According to LDA, the (010) surface of SiSn [Imm2] (8.4 Å film, hydrogen-capped) has an ionization energy of 4.27 eV. According to r2SCAN, the (11-20) surface plane of Mg3ZnO4 [R-3m, No. 166] (7.5 Å thick film) has an ionization energy of 4.76 eV. According to PBE+D3(BJ), the (010) surface plane of GeSi2N4 [P21/m, No. 11] (4.4 Å thick film) has an ionization energy of 5.81 eV. At the PBE0@PBE level, an isolated sheet of In5GaTeSe5 (remark: doubtful) shows an ionization energy of 6.42 eV. Measurements on LiI (Fm-3m) find an ionisation energy of 7.3 eV (photoemission threshold). According to PBEsol+D3, the (110) surface plane of cubic LiI (4.3 Å thick film) has an ionization energy of 5.67 eV. At the PBEsol level, the (11-20) surface plane of MgZnO2 [R3m, No. 160] (8.2 Å thick film) shows an ionization energy of 5.29 eV. According to PBEsol+D3(BJ), the (100) surface plane of MgCdSe2 [Pmn21, No. 31] (8.5 Å thick film) has an ionization energy of 6.09 eV. According to PBE, the (10-10) surface plane of Sc2AlN3 [P-3m1, No. 164] (8.1 Å thick film) has an ionization energy of 3.91 eV. At the HSE06 level, the (100) surface plane of SnSi2Ge3 [Pmn21, No. 31] (H-terminated 4.0 Å slab) shows an ionization energy of 5.41 eV. According to r2SCAN, the (11-20) surface plane of Ga2NP [P3m1, No. 156] (7.0 Å thick film) has an ionization energy of 5.51 eV. In the lab, GaN (P63mc) shows an ionisation energy of 7.5 eV (p-type; sum of electron affinity and band gap). At the LDA level, the (110) surface plane of zinc-blende GaN [F-43m, No. 216] (4.8 Å thick film) shows an ionization energy of 5.89 eV. At the SCAN level, the (110) surface of MgGeP2 [I-42d] (6.2 Å film) shows an ionization energy of 5.52 eV. According to HSE06@PBE, the (100) surface plane of In2Ga3As5 [C2, No. 5] (18.5 Å thick film) has an ionization energy of 5.05 eV. At the vdW-DF-C09 level, the (001) surface plane of LiBeAs [P4/nmm, No. 129] (18.2 Å thick film) shows an ionization energy of 3.12 eV. In the lab, the (110) surface of InSb (F-43m) shows an ionisation energy of 4.77 eV (single crystal, (110) face, photoelectric threshold). According to r2SCAN+rVV10, the (110) surface plane of InSb (6.9 Å thick film) has an ionization energy of 4.77 eV. When TiO2 (anatase, I41/amd) is measured, the ionisation energy is 7.3 eV (valence band maximum relative to vacuum). According to PBE, the (110) surface plane of anatase TiO2 (4.0 Å thick film) has an ionization energy of 6.02 eV. At the PBE level, the (11-20) surface plane of NaBiF4 [R-3m, No. 166] (8.2 Å thick film) shows an ionization energy of 6.64 eV. According to PBE, the (100) surface plane of anatase HfO2 (8.0 Å thick film) has an ionization energy of 6.71 eV. In experiments on CsBr (Pm-3m), the ionisation energy is 7.29 eV (photoelectric threshold). According to PBE+D3(BJ), the (110) surface plane of CsCl-type CsBr (12.0 Å thick film) has an ionization energy of 5.16 eV. At the rev-vdW-DF2 level, an isolated sheet of GeBiSbTe4 [P21/m, No. 11] (layer count 1) shows an ionization energy of 5.23 eV. Experimentally, SiO2 (amorphous) has an ionisation energy of 9.4 eV. According to PBE, the (0001) surface plane of quartz (SiO2) [P3221, No. 154] (5.5 Å thick film) has an ionization energy of 8.30 eV. According to r2SCAN, the (11-20) surface plane of Al2CO [P-6m2, No. 187] (8.7 Å thick film) has an ionization energy of 5.27 eV. According to HSEsol, the (11-20) surface of ScZnAlO4 [R3m] (8.0 Å film) has an ionization energy of 6.95 eV. At the revPBE level, the (100) surface plane of SiGe [Iba2, No. 45] (H-terminated 6.8 Å slab) shows an ionization energy of 4.17 eV. According to LDA, an isolated sheet of Sc2Ge2Se5 [P-3m1, No. 164] (layer count 1) has an ionization energy of 6.26 eV. According to LDA, an isolated sheet of AlSe [C2/m, No. 12] (5 ML) has an ionization energy of 5.04 eV. At the PBE level, the (11-20) surface plane of InGaAs2 [P3m1, No. 156] (6.3 Å thick film) shows an ionization energy of 5.21 eV. When Ge2SSe (alloy, Pnma) is measured, the ionisation energy is 5.6 eV (XPS). According to SCAN, an isolated sheet of Ge2SSe [Pmc21, No. 26] (4 ML) (remark: doubtful) has an ionization energy of 4.91 eV. According to HSE06, an isolated sheet of 2H-WSSe (layer count 1) (remark: doubtful) has an ionization energy of 5.48 eV. At the r2SCAN+rVV10 level, an isolated sheet of W2S3Se [Pm, No. 6] (layer count 1) (remark: doubtful) shows an ionization energy of 5.92 eV. At the revTPSS level, the (110) surface of NaNO2 [Imm2] (6.1 Å film) shows an ionization energy of 5.80 eV. According to PBE, a (111)-oriented slab of Mg2Ge (thickness ≈ 11 Å) has an ionization energy of 3.30 eV.